r²SCAN with independent particles and G0W0's gap, where absorption reaches 1 per μm run on antifluorite Mg2Ge (Fm-3m), on the r2SCAN structure (remark: by direct transitions alone, 1.24 eV above the indirect gap) finished: calculated E_g,opt = 2.00 eV; vs measured: band gap 0.55 eV (polycrystal, thermal gap, extrapolated to 0 K)
r²SCAN with independent particles and HSE06's gap, where absorption reaches 1 per μm run on Li2In2GeS6 (Cc), based on the r2SCAN crystal structure finished: calculated E_g,opt = 3.57 eV; vs measured: band gap 3.45 eV (powder)
r²SCAN with spin-orbit coupling, by independent particles and with the shift to HSE06's gap, where absorption reaches 1 per μm run on cubic In2O3, based on the r2SCAN crystal structure finished: calculated E_g,opt = 3.31 eV; vs measured: band gap 2.7 eV (300 K, indirect)
r²SCAN+rVV10 with independent particles and HSE06's gap, where absorption reaches 1 per μm run on chalcopyrite LiInTe2 (I-42d), on the r2SCAN+rVV10 structure finished: calculated E_g,opt = 2.39 eV; vs measured: band gap 1.46 eV (chalcopyrite)
G0W0 and the Wannier-Mott model, for the lowest exciton, which may be dark or indirect run on cesium arsenide Cs3As (P63cm), using the r2SCAN-rVV10 relaxed structure (remark: with the binding by the Wannier–Mott model) finished: calculated E_g,opt = 0.73 eV
G0W0 and the Bethe-Salpeter equation, for the lowest exciton, which may be dark or indirect run on Ba2B6O9(OH)4 (P21), based on the r2SCAN crystal structure finished: calculated E_g,opt = 7.72 eV
G0W0 and the Wannier-Mott model, for the lowest exciton, which may be dark or indirect run on chalcopyrite MgSiP2 (I-42d), based on the r2SCAN crystal structure (remark: with the binding by the Wannier–Mott model) finished: calculated E_g,opt = 2.30 eV; vs measured: band gap 2.03 eV (chalcopyrite, 298 K, pseudodirect, E perpendicular to c, photoconductivity)
r²SCAN with independent particles and HSE06's gap, where absorption reaches 1 per μm run on rock-salt CaS (Fm-3m), on the r2SCAN structure (remark: by direct transitions alone, 0.91 eV above the indirect gap) finished: calculated E_g,opt = 4.32 eV; vs measured: band gap 4.52 eV (cubic, single crystal, indirect, optical absorption)
G0W0 and the Bethe-Salpeter equation, for the lowest exciton, which may be dark or indirect run on rock-salt KBr, using the r2SCAN-rVV10 relaxed structure finished: calculated E_g,opt = 6.70 eV; vs measured: band gap 7.4 eV
r²SCAN with independent particles and HSE06's gap, where absorption reaches 1 per μm run on KAg2SbS3 (P-1), on the r2SCAN structure finished: calculated E_g,opt = 2.74 eV
r²SCAN+rVV10 with independent particles and HSE06's gap, where absorption reaches 1 per μm run on potassium gallium tin selenide KGaSnSe4 (I222), using the r2SCAN-rVV10 relaxed structure finished: calculated E_g,opt = 3.15 eV; vs measured: KGaSnSe4 (β, monoclinic): band gap 1.73 eV (composition K0.996Ga1.038Sn0.963Se4)
r²SCAN with independent particles and HSE06's gap, where absorption reaches 1 per μm run on erbium bismuth tungsten oxide ErBiW2O9 (Pnma), based on the r2SCAN crystal structure (remark: by direct transitions alone, 0.30 eV above the indirect gap; 4f levels left out) finished: calculated E_g,opt = 4.49 eV
r²SCAN+rVV10 with independent particles and G0W0's gap, where absorption reaches 1 per μm run on 1T-ZrS2 (P-3m1), using the r2SCAN-rVV10 relaxed structure (remark: by direct transitions alone, 0.79 eV above the indirect gap) finished: calculated E_g,opt = 2.72 eV; vs measured: band gap 1.7 eV
G0W0 and the Wannier-Mott model, for the lowest exciton, which may be dark or indirect run on B3 BeSe, based on the r2SCAN crystal structure (remark: estimated for the indirect exciton, with the direct one at 5.99 eV, and with the binding by the Wannier–Mott model) finished: calculated E_g,opt = 4.21 eV; vs measured: band gap 4.2 eV
G0W0 and the Wannier-Mott model, for the lowest exciton, which may be dark or indirect run on indium phosphide InP, using the r2SCAN-rVV10 relaxed structure (remark: with the binding by the Wannier–Mott model) finished: calculated E_g,opt = 1.44 eV; vs measured: band gap 1.35 eV (sphalerite, at Γ)
r²SCAN with independent particles and HSE06's gap, where absorption reaches 1 per μm run on half-Heusler YNiSb, based on the r2SCAN crystal structure (remark: by direct transitions alone, 1.06 eV above the indirect gap) finished: calculated E_g,opt = 1.50 eV
G0W0 and the Wannier-Mott model, for the lowest exciton, which may be dark or indirect run on α-GeSe (Pnma), on the r2SCAN+rVV10 structure (remark: with the binding by the Wannier–Mott model) finished: calculated E_g,opt = 1.51 eV; vs measured: band gap 1.0 eV (single crystal, optical absorption)
r²SCAN+rVV10 with independent particles and HSE06's gap, where absorption reaches 1 per μm run on Cs3Nb2AsSe11 (Cc), using the r2SCAN-rVV10 relaxed structure (remark: by direct transitions alone, 0.12 eV above the indirect gap) finished: calculated E_g,opt = 2.05 eV
G0W0 and the Bethe-Salpeter equation, for the lowest exciton, which may be dark or indirect run on RbSc(SeO3)2 (P63mc), based on the r2SCAN crystal structure finished: calculated E_g,opt = 6.16 eV; vs measured: optical gap 4.9 eV (298 K, UV-vis diffuse reflectance)
r²SCAN+rVV10 with independent particles and HSE06's gap, where absorption reaches 1 per μm run on CsYHgSe3 (Cmcm), on the r2SCAN+rVV10 structure finished: calculated E_g,opt = 2.46 eV; vs measured: band gap 2.54 eV (single crystal, (001) face, single-crystal optical absorption)
r²SCAN with independent particles and HSE06's gap, where absorption reaches 1 per μm run on monoclinic ZnAs2, based on the r2SCAN crystal structure finished: calculated E_g,opt = 1.03 eV; vs measured: band gap 1.05 eV (a direct gap, at an unstated temperature, from exciton absorption spectra)
G0W0 and the Wannier-Mott model, for the lowest exciton, which may be dark or indirect run on cadmium telluride CdTe, using the r2SCAN-rVV10 relaxed structure (remark: with the binding by the Wannier–Mott model) finished: calculated E_g,opt = 1.78 eV; vs measured: band gap 1.45 eV (cubic)
G0W0 and the Bethe-Salpeter equation, for the lowest exciton, which may be dark or indirect run on rock-salt BaTe, using the r2SCAN-rVV10 relaxed structure (remark: estimated for the indirect exciton, with the direct one at 3.24 eV) finished: calculated E_g,opt = 2.84 eV
r²SCAN+rVV10 with independent particles and HSE06's gap, where absorption reaches 1 per μm run on NbI5 (P-1), on the r2SCAN+rVV10 structure (remark: by direct transitions alone, 0.12 eV above the indirect gap) finished: calculated E_g,opt = 1.42 eV; vs measured: NbI5 (phase not stated): band gap 1.0 eV
r²SCAN with independent particles and G0W0's gap, where absorption reaches 1 per μm run on NaCl-type CsF, based on the r2SCAN crystal structure (remark: by direct transitions alone, 0.68 eV above the indirect gap) finished: calculated E_g,opt = 9.73 eV; vs measured: band gap 10.0 eV
r²SCAN+rVV10 with independent particles and HSE06's gap, where absorption reaches 1 per μm run on defect chalcopyrite HgIn2Te4, using the r2SCAN-rVV10 relaxed structure finished: calculated E_g,opt = 1.36 eV; vs measured: band gap 0.86 eV (defect chalcopyrite, 298 K, structure assignment uncertain)
G0W0 and the Wannier-Mott model, for the lowest exciton, which may be dark or indirect run on barium tin sulfide BaSn2S5 (Pccn), using the r2SCAN-rVV10 relaxed structure (remark: estimated for the indirect exciton, with the direct one at 2.72 eV, and with the binding by the Wannier–Mott model) finished: calculated E_g,opt = 2.62 eV; vs measured: BaSn2S5 (orthorhombic): band gap 2.35 eV (single crystal, approximate value)
r²SCAN+rVV10 with independent particles and HSE06's gap, where absorption reaches 1 per μm run on Cs4Ge(P2Se6)2 (Pca21), using the r2SCAN-rVV10 relaxed structure finished: calculated E_g,opt = 2.27 eV; vs measured: Cs4Ge(P2Se6)2 (orthorhombic): band gap 2.0 eV
r²SCAN with independent particles and r²SCAN's gap, where absorption reaches 1 per μm run on ScF3 (Pm-3m), on the r2SCAN structure (remark: by direct transitions alone, 0.52 eV above the indirect gap) finished: calculated E_g,opt = 7.50 eV
r²SCAN with independent particles and HSE06's gap, where absorption reaches 1 per μm run on Hg3AsS4Cl (P63mc), based on the r2SCAN crystal structure (remark: by direct transitions alone, 0.42 eV above the indirect gap) finished: calculated E_g,opt = 2.75 eV; vs measured: band gap 2.41 eV (optical absorption)
r²SCAN+rVV10 with independent particles and HSE06's gap, where absorption reaches 1 per μm run on Bi2CdS4 (C2/m), on the r2SCAN+rVV10 structure (remark: by direct transitions alone, 0.33 eV above the indirect gap) finished: calculated E_g,opt = 2.31 eV
r²SCAN+rVV10 with independent particles and HSE06's gap, where absorption reaches 1 per μm run on CsDyCdSe3 (Cmcm), on the r2SCAN+rVV10 structure (remark: 4f levels left out) finished: calculated E_g,opt = 3.19 eV; vs measured: band gap 2.51 eV (single crystal, (001) face)